First-principles data

cubic W$_2$Gd$_2$Ba$_3$O$_{12}$ [Pn-3m]; hybrid DFT (HSE06) (remark: the magnetic order is undecided); maximum local moment m$_{max}$: 6.86 μB; μ$_{0M}$: 0.55 T; E(lowest non-FM order) − E(FM): 0.0 meV per magnetic atom
orthorhombic PtCo$_2$ [Cmcm]; DFT (r2SCAN); maximum local moment m$_{max}$: 2.07 μB; μ$_{0M}$: 1.31 T; magnitude of the spin polarization at the Fermi level: 49 %; E(lowest non-FM order) − E(FM): 141 meV per magnetic atom
monoclinic Ni$_4$VO$_8$PF$_2$ [Cc]; r²SCAN+U; maximum local moment m$_{max}$: 1.72 μB; μ$_{0M}$: 0.00 T; E(lowest non-FM order) − E(FM): -6 meV per magnetic atom
trigonal Sc$_4$Ca$_6$Li$_2$O$_{11}$ [P-3m1]; DFT (r2SCAN) (remark: the magnetic order is undecided); maximum local moment m$_{max}$: 0.10 μB; μ$_{0M}$: 0.04 T; magnitude of the spin polarization at the Fermi level: 12 %
orthorhombic AgBa$_2$F$_8$ [Immm]; DFT (r2SCAN); maximum local moment m$_{max}$: 0.47 μB; μ$_{0M}$: 0.00 T; E(lowest non-FM order) − E(FM): -1 meV per magnetic atom
cubic PtFe$_3$ [Pm-3n]; DFT (r2SCAN); maximum local moment m$_{max}$: 3.06 μB; μ$_{0M}$: 2.05 T; magnitude of the spin polarization at the Fermi level: 49 %; E(lowest non-FM order) − E(FM): 244 meV per magnetic atom [measured: Fe0.75Pt0.25 (Pm-3m): saturation moment per atom = 2.15 μB; PtFe3 (Cu3Au type, Pm-3m): ordered moment = 2.7 μB (for Fe, 4.2 K, atomically ordered)]
orthorhombic MnNiMgF$_6$ [Pna2$_1$]; r²SCAN+U (remark: the magnetic order is undecided); maximum local moment m$_{max}$: 4.26 μB; μ$_{0M}$: 0.34 T; E(lowest non-FM order) − E(FM): -13 meV per magnetic atom
triclinic TiPt$_2$CuO$_7$ [P-1]; hybrid DFT (HSE06) (remark: the magnetic order is undecided); maximum local moment m$_{max}$: 0.75 μB; μ$_{0M}$: 0.00 T; E(lowest non-FM order) − E(FM): 0.0 meV per magnetic atom
orthorhombic FeBaN$_3$ [Amm2]; DFT (r2SCAN); maximum local moment m$_{max}$: 2.06 μB; μ$_{0M}$: 0.00 T; E(lowest non-FM order) − E(FM): -179 meV per magnetic atom
tetragonal Al$_2$Cr$_3$Ge$_4$ [I4/mmm]; DFT (r2SCAN); maximum local moment m$_{max}$: 3.25 μB; μ$_{0M}$: 0.00 T; magnitude of the spin polarization at the Fermi level: 0.00 %; E(lowest non-FM order) − E(FM): -167 meV per magnetic atom
rhombohedral MoNb$_4$Ti$_2$Hf [R3m]; DFT (r2SCAN) (remark: the magnetic order is undecided); maximum local moment m$_{max}$: 0.53 μB; μ$_{0M}$: 0.00 T; magnitude of the spin polarization at the Fermi level: 0.00 %; E(lowest non-FM order) − E(FM): -3 meV per magnetic atom
TiNb2Ga [Ama2]; DFT (r2SCAN) (remark: the magnetic order is undecided); maximum local moment m$_{max}$: 0.26 μB; μ$_{0M}$: 0.10 T; magnitude of the spin polarization at the Fermi level: 0.00 %; E(lowest non-FM order) − E(FM): 1.3 meV per magnetic atom
Na2AgCu3O6 [C2/m]; r²SCAN+U; maximum local moment m$_{max}$: 0.35 μB; μ$_{0M}$: 0.00 T; magnitude of the spin polarization at the Fermi level: 97 %; E(lowest non-FM order) − E(FM): -10 meV per magnetic atom
tetragonal CoFe$_6$V [I4/mmm]; DFT (r2SCAN); maximum local moment m$_{max}$: 2.71 μB; μ$_{0M}$: 1.85 T; magnitude of the spin polarization at the Fermi level: 0.00 %
rhombohedral Cu$_9$Ni$_6$Mn$_2$Gd$_2$ [R-3m]; DFT (r2SCAN); maximum local moment m$_{max}$: 7.09 μB; μ$_{0M}$: 0.00 T; magnitude of the spin polarization at the Fermi level: 0.00 %; E(lowest non-FM order) − E(FM): -81.2 meV per magnetic atom
monoclinic W$_3$Ni$_2$Cs$_2$O$_{12}$ [C2/c]; r²SCAN+U; maximum local moment m$_{max}$: 1.72 μB; μ$_{0M}$: 0.00 T; E(lowest non-FM order) − E(FM): -3 meV per magnetic atom